Calculations on Cs2PbSnI6 (P4/m) with mBJ yield a directional harmonic mean hole mass ⟨1/m_h*⟩⁻¹ of 0.159 mₑ.

Calculations on Al2Au (I4/mcm) with DFT (PBEsol) yield a V/N of 17.2 Å^3/atom. As measured, Al2Au (Fm-3m) has a volume of 18.00 Å³/atom (diffraction).

With r2SCAN meta-GGA, we obtain for KFe2BiAs (I4mm) (remark: doubtful: it includes the strain energy of another functional's geometry) a formation enthalpy of -0.07 eV/atom.

With DFT (PBEsol), we obtain for B1 silver fluoride (+0.5% biaxial strain in the (110) plane) (remark: doubtful) a density of states N(E) averaged over approximately E_F ± 0.2 eV of 0.218 states/eV per atom.

Calculations on chalcopyrite copper aluminum disulfide with rSCAN yield a directional harmonic mean hole mass ⟨1/m_h*⟩⁻¹ of 0.857 mₑ. Experimentally, it has a hole mass of 1.1 m_e (single crystal, heavy holes, topmost valence band V1, from exciton translation mass 1.0-1.3, exciton reflectivity analysis).

With DFT-LDA, we obtain for Sn3ZnO4 (R3m) a V/N of 16.0 Å^3/atom.

With HSE06 hybrid DFT, we obtain for a freestanding sheet of SnSe (tin selenide) (remark: doubtful: the k-points may have missed a band edge, or a crossing of bands) a calculated lowest direct bandgap of 1.166 eV.

Calculations on VCuI2H (P2/m) with DFT (PBEsol) yield a formation enthalpy of 0.04 eV/atom.

Calculations on cubic vanadium monoxide with RPBE (remark: not the ground state) yield a density of states N(E) averaged over approximately E_F ± 0.2 eV of 0.972 states/eV per atom, an average band velocity magnitude at E_F of 2.146 10⁵ m/s, a degree of spin polarisation around E_F of 72.30 % and a maximum local spin moment of 2.019 μB.

With DFT (PBEsol), we obtain for ordered AlP0.75As0.25 (Pm) (+0.75% biaxial strain in the (100) plane) a strain-induced change in total energy of 1.125 meV per atom and a direction-averaged in-plane stress σ_ip (positive for tension) of 1.190 GPa.

Calculations on RuSn2 (I4/mcm) (at 20 GPa) with SCAN yield a V/N of 17.2 Å^3/atom. Experimentally, RuSn2 (I4/mcm) at ambient pressure has a volume of 19.37 Å³/atom (diffraction).

Calculations on Ag6InSn (P4/mmm) (+3% biaxial strain in the (001) plane, other dimensions held) with PET-OMat-S (machine-learned potential) yield a strain-induced change in total energy of 14.55 meV per atom and a direction-averaged in-plane stress σ_ip (positive for tension) of 3.702 GPa.

Calculations on In2GaAlO6 (R3) (-1.2% biaxial strain in the (0001) plane) with DFT (PBEsol) yield an effective mass of electrons of 0.23 mₑ.

Calculations on MnWO4 (manganese tungstate) (Cmmm) (spins alternating (010) planes) with DFT (PBEsol) yield a V/N of 10.4 Å^3/atom. As measured, MnWO4 (P2/c) has a volume of 11.58 Å³/atom (diffraction).

With PBE+U, we obtain for Cu5FeF8 (R-3m) a formation enthalpy of -1.56 eV/atom.

Calculations on Mg5LaY4 (P4/mmm) (-0.5% uniaxial strain along [100]) with DFT (PBE) yield a lattice constant c of 19.36 Å, a ρ_calc of 3.636 g/cc, a mean nearest-neighbor separation of 3.303 Å, a distance from lanthanum to the closest atom in its first coordination shell of 3.434 Å, a longest La–neighbour distance in the first coordination sphere of 4.001 Å and an average transverse strain of 0.214 %.

Calculations on HgBa2Ca2Mn3O8 (P4/mmm) (on the lattice of HgBa2Ca2Cu3O8) with DFT (PBEsol) yield a magnetic moment of 0.66 Bohr magnetons per atom.

With GFN1-xTB (tight binding), we obtain for Ag2HgI4 (silver tetraiodomercurate) (I-4) (+2.4% biaxial strain in the (001) plane, other dimensions held) a strain-induced change in total energy of 3.645 meV per atom and a direction-averaged in-plane stress σ_ip (positive for tension) of 0.598 GPa.

With MACE-MPA-0 (machine-learned potential), we obtain for Ba3HfSn2O9 (P4/mmm) a V/N of 14.7 Å^3/atom.

With DFT (PBEsol), we obtain for La2AlAs3 (P-6m2) (at 1.5 GPa) a calculated energy gap of 0.00 eV.

Calculations on Pd2AgSn2 (P3m1) with DFT (PBEsol) yield a V/N of 19.1 Å^3/atom.

With HSE06 hybrid DFT, we obtain for a freestanding sheet of VOCl (vanadium(III) oxychloride) (-1% biaxial strain in its plane) a magnetic moment of 0.67 Bohr magnetons per atom.

With revPBE, we obtain for Cu2ZnZrS4 (I-4) an effective mass of electrons of 0.66 mₑ.

Calculations on InGaNAs (R3m) with PET-MAD-S 1.6 (machine-learned potential) yield a formation enthalpy of 0.10 eV/atom.